Calculated properties

Within DFT-PBEsol, LiAgF2 (lithium silver fluoride) [P4/mmm, tetragonal] is found to have a V/N of 11.5 Å3/atom. Within DFT-PBEsol, Mg3ZnO4 [C2/m] is found to have a V/N of 9.4 Å3/atom. Measurements on NaMnF4 (P21/c) find a volume of 12.78 Å³/atom (diffraction). NaMnF4 (sodium manganese fluoride) [P21/c, monoclinic] was studied in DFT-PBE, where its V/N equals 13.7 Å3/atom. GaAlTe2 (gallium aluminum telluride) [P3m1, trigonal] was studied in PET-MAD-S 1.6+D3(BJ) (machine-learned potential), where its V/N equals 30.6 Å3/atom. Within DFT-PBEsol, LuBiAl2O6 [R3] is found to have a V/N of 10.7 Å3/atom. Within DFT-PBE, FePtNi [P1] is found to have a V/N of 13.0 Å3/atom. Ba3B6SnGeO16 [P1, triclinic] was studied in DFT-PBE, where its V/N equals 12.9 Å3/atom. Within PET-MAD-S 1.6 (machine-learned potential), BaCdAsF [P4/nmm] is found to have a V/N of 23.5 Å3/atom. Within DFT-PBE, Mn3Au3Sn2 [Amm2] is found to have a V/N of 18.4 Å3/atom. Within rev-vdW-DF2, Sn2Ge2SeS2Te [Pm] is found to have a V/N of 25.6 Å3/atom. SnGeSeTe [R3m, rhombohedral] was studied in PET-MAD-S 1.6 (machine-learned potential) (remark: doubtful: it relaxed to a cell whose proportions differ from the given one's by over 8%), where its V/N equals 28.4 Å3/atom. Experiment gives CdCl2 (R-3m) a volume of 24.94 Å³/atom (diffraction). CdCl2 (cadmium chloride) [R-3m, rhombohedral] was studied in vdW-DF-cx, where its V/N equals 24.7 Å3/atom. Within DFT (r2SCAN), Pb2SeTe [P4mm] is found to have a V/N of 32.7 Å3/atom. When GaInO3 (P63/mmc) is measured, the volume is 11.42 Å³/atom (diffraction). GaInO3 [Cm] was studied in AM05 (remark: doubtful: this method may have relaxed the cell to another structure than the given one), where its V/N equals 12.1 Å3/atom. Within PBE+D3(BJ), Hf3TiTe8 (hafnium titanium telluride) [P2/m, monoclinic] is found to have a V/N of 27.6 Å3/atom. W3CrO12 [Pmm2] was studied in DFT-PBE, where its V/N equals 14.0 Å3/atom.